Q: What does TASK give for ZnSnSe3 (R-3)?
A: The average electron effective mass is 0.16 m0.

Task: estimate the DD-RSH-CAM+SOC result for SrBiS2Cl (C2/m) (on the lattice of CaBiS2Cl).
Answer: computed bandgap energy 2.8 eV

Q: What does LDA give for Al2TeS (R3m) (on the lattice of Ga2TeS)?
A: The lowest ω_opt(Γ) (< 0 if imaginary) is 106.9 cm^-1.

Q: What does SevenNet-0 (machine-learned potential) give for La6N2O2SeS3 (Cm)?
A: The bulk modulus K is 61 GPa.

Task: estimate the HSE06 result for Ti6PtAl (Pm-3).
Answer: computed bandgap energy 0.0 eV

Task: estimate the r²SCAN+D3(BJ)-ATM result for MgY2SiO6 (I4/m) (remark: doubtful).
Answer: directional harmonic mean hole mass ⟨1/m_h*⟩⁻¹ 2.345 m0

Q: What does r²SCAN-L give for Mo2NiGa (F-43m)?
A: The formation enthalpy is 0.1 eV per atom.

Q: What does SOGGA give for ZrPtCu2 (Cmcm)?
A: The volume is 15 Å³/atom.

Task: estimate the MACE-MPA-0 (machine-learned potential) result for TaNbMn (Ima2).
Answer: v_t (polycrystal) 2.111 km/s and Debye temperature from elastic constants 281.0 K

Task: estimate the r²SCAN+SOC result for Rb2AuBr (Cmcm).
Answer: directional harmonic mean hole mass ⟨1/m_h*⟩⁻¹ 1.036 m0

Task: estimate the HSE06 result for CaPdAl6 (P4/mmm) (-2.4% biaxial strain in the (001) plane).
Answer: volume 19 Å³/atom

Q: What does r2SCAN give for Sc2ZrIn (Pmmm)?
A: The mean Fermi speed is 2.426 10⁵ m/s, the directionally averaged bare plasma frequency is 2.974 eV and the direction-averaged ρλ is 17.83 10⁻¹⁶ Ω m².

Q: What does PBEsol give for SrGaP (P4/nmm) (on the lattice of SrSnP)?
A: The mean nearest-neighbor separation is 2.537 Å and the Ga-site bond distance averaged over the first neighbor shell is 2.277 Å.

Q: What does r2SCAN give for PdCoO2 delafossite (+3.6% shear strain between [11-20] and [0001])?
A: The bulk resistivity at room temperature is 5 μΩ cm.
As measured, unstrained PdCoO2 (delafossite, R-3m) has a resistivity of 2.6 μΩ cm (in the basal plane, 300 K, transport).

Q: What does MACE-MPA-0 (machine-learned potential) give for Y3PdZn2 (P4/mmm)?
A: The formation enthalpy is -0.5 eV per atom.

Q: What does LDA+SOC give for AuGeAs (P3m1) (remark: doubtful: it includes the strain energy of another functional's geometry)?
A: The formation enthalpy is 0.1 eV per atom.

Task: estimate the HSE06 result for Ta3Sn (Pm-3n) (-3.6% biaxial strain in the (001) plane).
Answer: computed bandgap energy 0.0 eV
When unstrained Ta3Sn (A15, Pm-3n) is measured, the band gap is 0 eV (a metal, no gap).

Task: estimate the SCAN result for Ti4V2CN5 (P3m1) (remark: doubtful: it includes the strain energy of another functional's geometry).
Answer: formation enthalpy -1.5 eV per atom

Task: estimate the MACE-MPA-0 (machine-learned potential) result for Au2CuSbSe4 (I-42m) (at 1.5 GPa) (remark: without LO-TO splitting).
Answer: ω_max(Γ) 169 cm^-1

Q: What does DSH give for HfZrO4 (Pmn21)?
A: The computed minimum direct band gap is 5.364 eV.

Task: estimate the HSE06 result for LuAlWO6 (P312) (on the lattice of LaAlWO6).
Answer: computed minimum direct band gap 4.582 eV

Q: What does r2SCAN give for CuAl (P4mm)?
A: The volume is 13 Å³/atom.
In experiments on CuAl (C2/m), the volume is 14.03 Å³/atom (diffraction).

Task: estimate the LDA result for rock salt ZnO (Fm-3m).
Answer: volume 9 Å³/atom
When ZnO (P63mc) is measured, the volume is 11.90 Å³/atom (298 K, diffraction).

Task: estimate the PBEsol result for GaSiCN (P3m1).
Answer: computed minimum direct band gap 2.848 eV

Task: estimate the r²SCAN+D3(BJ) result for Cs2NaAlF6 (Fm-3m).
Answer: volume 16 Å³/atom
As measured, Cs2NaAlF6 (R-3m) has a volume of 16.46 Å³/atom (diffraction).

Q: What does SCAN+rVV10 give for MgSn4Se5 (R-3m)?
A: The volume is 26 Å³/atom.

Q: What does mBEEF give for GaAlB2N4 (R3m) (+2% biaxial strain in the (0001) plane, other dimensions held)?
A: The E(ε) − E(0) is 11.46 meV/atom and the average in-plane stress (σ_xx + σ_yy)/2 (tensile > 0) is 12.02 GPa.

Task: estimate the PBEsol result for Fe5Ni (P4/mmm) (-1.5% uniaxial strain along [001]) (remark: not the ground state).
Answer: DOS near E_F (about ±0.2 eV) 0.986 states/eV per atom, spin polarization near E_F 16.69 %, largest single-site spin moment (m_max) 2.358 Bohr magnetons, E(ε) − E(0) 2.036 meV/atom and uniaxial stress (+ tensile, − compressive) -3.682 GPa

Task: estimate the optB88-vdW result for PtSe2 (R-3m) (at 1 GPa) (remark: doubtful: the gap is so narrow that the bands may be crossed or inverted).
Answer: computed minimum direct band gap 0.581 eV

Q: What does PBEsol give for Ca2Sn3Zn (P1)?
A: The volume is 25 Å³/atom.

Q: What does PBEsol give for Ta2Mo4C3N3 (P3m1)?
A: The bulk modulus K is 360 GPa.

Task: estimate the HSE06+D3 result for orthorhombic SiS2.
Answer: largest Si–ligand distance in the first coordination shell 2.126 Å